First-principles data

Formula & Space group & System & Method & Remark & Volume per atom [Å³/atom] & expt. \\
\hline
C$_2$H$_2$N$_2$S & Pnma, orthorhombic & at a pressure of 4 GPa & HSE06+D3(BJ) & - & 11.2 & - \\
C$_6$H$_{12}$N$_2$PdS$_4$ & P$\bar{1}$, triclinic & - & r²SCAN+D3(BJ) & - & 10.9 & - \\
TiMoMn$_4$ & F$\bar{4}$3m, cubic & - & DFT (PBEsol) & - & 12.1 & - \\
Au$_2$AlGaSe$_4$ & I$\bar{4}$, tetragonal & - & PET-OMAD-S (machine-learned potential) & - & 24.0 & - \\
AsCl3 & P21/c & at 8 GPa & rev-vdW-DF2 & - & 20.5 & - \\
SrPdFeAs2 & F222 & - & PET-OMat-S (machine-learned potential) & - & 20.1 & - \\
TiNBr & R$\bar{3}$m, rhombohedral & biaxial ε$_∥$ = +1.5%, (0001) plane & PET-OMat-S+D3(BJ) (machine-learned potential) & - & 16.3 & unstrained TiNBr (Pmmn): volume 18.26 Å³/atom (diffraction) \\
ScTaPt$_4$Ga$_2$ & P$\bar{6}$m2, hexagonal & at a pressure of 9 GPa & HSE12s+SOC & - & 15.8 & - \\
ZnS & P3m1, trigonal & at a pressure of 6 GPa & Stillinger-Weber (force field) & - & 18.8 & ZnS (8-layer polytype, P63mc) at ambient pressure: volume 19.71 Å³/atom (diffraction) \\
Y3Cu2In3 & P-62m & - & SevenNet-l3i5 (machine-learned potential) & - & 23.0 & - \\
CuHf & Pm$\bar{3}$m, cubic & - & DFT (PBEsol) & doubtful & 16.4 & - \\
Ti$_2$Mn$_2$Ni$_2$GaAl & P$\bar{4}$m2, tetragonal & - & DFT (r2SCAN) & - & 12.4 & - \\
C$_4$H$_3$N$_3$ & Pc, monoclinic & - & rVV10 & - & 10.4 & volume 10.74 Å³/atom (158 K, diffraction) \\
MoF$_6$ & Pnma, orthorhombic & - & r²SCAN+D3(BJ) & doubtful: the pseudopotential, basis or grid may have caused an error & 13.4 & volume 14.21 Å³/atom (diffraction) \\
TaWRh$_4$Ni$_2$ & P1, triclinic & - & PET-OMat-S (machine-learned potential) & - & 13.8 & - \\
Mg$_2$SnTe$_3$ & P$\bar{3}$m1, trigonal & - & DFT (PBEsol) & - & 27.7 & - \\